Simulation summary

Task: estimate the MACE-MPA-0 (machine-learned potential) result for rhombohedral Sr2Hg4TlIn (No. 166).
Answer: arithmetic mean of the Voigt and Reuss shear moduli 8.61 GPa, modulus of elasticity (Hill average) 23.50 GPa, elastic stiffness coefficient c11 44.41 GPa, elastic stiffness coefficient c12 22.78 GPa, elastic stiffness coefficient c13 19.25 GPa and elastic stiffness coefficient c33 47.58 GPa

Task: estimate the GFN1-xTB (tight binding) result for trigonal SnSi5 (No. 156) (at the lattice parameters of GeSi5).
Answer: arithmetic mean of the Voigt and Reuss shear moduli 32.69 GPa, modulus of elasticity (Hill average) 88.43 GPa, elastic stiffness coefficient c11 147.7 GPa, elastic stiffness coefficient c12 78.95 GPa, elastic stiffness coefficient c13 67.72 GPa and elastic stiffness coefficient c33 177.9 GPa

Q: What does PET-OMAD-S (machine-learned potential) give for trigonal PdAgCuSb (No. 156)?
A: The arithmetic mean of the Voigt and Reuss shear moduli is 12.39 GPa, the modulus of elasticity (Hill average) is 35.65 GPa, the elastic stiffness coefficient c11 is 95.32 GPa, the elastic stiffness coefficient c12 is 90.32 GPa, the elastic stiffness coefficient c13 is 102.4 GPa and the elastic stiffness coefficient c33 is 160.8 GPa.

Task: estimate the GFN1-xTB (tight binding) result for Ti4VCN4 (R3m).
Answer: arithmetic mean of the Voigt and Reuss shear moduli 105.3 GPa, modulus of elasticity (Hill average) 273.6 GPa, elastic stiffness coefficient c11 389.3 GPa, elastic stiffness coefficient c12 185.6 GPa, elastic stiffness coefficient c13 140.3 GPa and elastic stiffness coefficient c33 347.6 GPa

Q: What does MACE-MPA-0 (machine-learned potential) give for rhombohedral ScGaO3 (No. 161) (at the lattice parameters of ScAlO3)?
A: The arithmetic mean of the Voigt and Reuss shear moduli is 84.25 GPa, the modulus of elasticity (Hill average) is 226.9 GPa, the elastic stiffness coefficient c11 is 409.9 GPa, the elastic stiffness coefficient c12 is 238.5 GPa, the elastic stiffness coefficient c13 is 180.8 GPa and the elastic stiffness coefficient c33 is 276.7 GPa.

Task: estimate the PBE result for Cd2SSe (R-3m).
Answer: arithmetic mean of the Voigt and Reuss shear moduli 30.10 GPa, modulus of elasticity (Hill average) 78.36 GPa, elastic stiffness coefficient c11 104.6 GPa, elastic stiffness coefficient c12 46.51 GPa, elastic stiffness coefficient c13 46.41 GPa and elastic stiffness coefficient c33 104.5 GPa

Q: What does vdW-DF-C09 give for AlN (P-6m2)?
A: The arithmetic mean of the Voigt and Reuss shear moduli is 34.82 GPa, the modulus of elasticity (Hill average) is 95.24 GPa, the elastic stiffness coefficient c11 is 349.8 GPa, the elastic stiffness coefficient c12 is 319.3 GPa and the elastic stiffness coefficient c13 is 43.03 GPa.
In experiments on AlN (P63mc), the shear modulus is 130 GPa (polycrystal, ultrasonic). In experiments on AlN (phase not stated), the Young's modulus is 310 GPa (ceramic, liquid-phase sintered).

Task: estimate the MACE-MPA-0 (machine-learned potential) result for monoclinic SnGe4Pb (No. 4).
Answer: arithmetic mean of the Voigt and Reuss shear moduli 24.06 GPa, modulus of elasticity (Hill average) 62.10 GPa, VRH Poisson's ratio 0.291, longitudinal wave speed cL in a polycrystal 3.654 km s⁻¹, S-wave velocity of the polycrystalline material 1.984 km s⁻¹ and Debye temperature (elastic) 217.3 K